First-principles data

1. ordered ZrS₀.₅Se₀.₅Te (space group P3m1, #156), (0001) biaxial strain, ε = -3%: rVV10 computed band gap 0.00 eV
2. CaSc₂Au₃ (space group P4/mmm, #123): LDA computed band gap 0.00 eV
3. 4Ha-TaSe₂, (0001) biaxial strain, ε = -1%: HSE06+D3(BJ) computed band gap 0.00 eV [lab value: unstrained TaSe2 (phase not stated): band gap 0 eV (a metal, no gap)]
4. scheelite-type BaMoO4 (space group I41/a): DD-r2SCANH computed band gap 6.84 eV [lab value: optical gap 4.5 eV (scheelite, powder, ball-milled 5 h at 500 rpm, crystallite size 24 nm, UV-Vis absorption)]
5. Ga2AlAsSe3 (space group Cm): PBE0-1/3 computed band gap 2.52 eV
6. YWN₃ (space group R3c, #161), at 5 GPa: TM computed band gap 1.69 eV
7. PbCd₂SSe₂ (space group P3m1, #156): r2SCAN-L computed band gap 0.62 eV
8. bromellite (BeO), under biaxial strain of +2% in the (101̄0) plane, other dimensions fixed: DD-RSH-CAM computed band gap 11.42 eV [lab value: unstrained BeO (wurtzite, P63mc): band gap 10.6 eV]
9. Cd₂Sc₃InO₈ (space group R3̄m, #166): revM11 computed band gap 9.57 eV
10. Pb4SSe2Te (space group P4/mmm), +1% biaxial strain in the (001) plane, other dimensions held: ωB97X computed band gap 4.33 eV
11. AlHBr (space group Immm, #71): HSE06 computed band gap 0.95 eV
12. RbBaAs (space group P6₃/mmc, #194), constrained to the KBaAs lattice: sX-LDA computed band gap 0.85 eV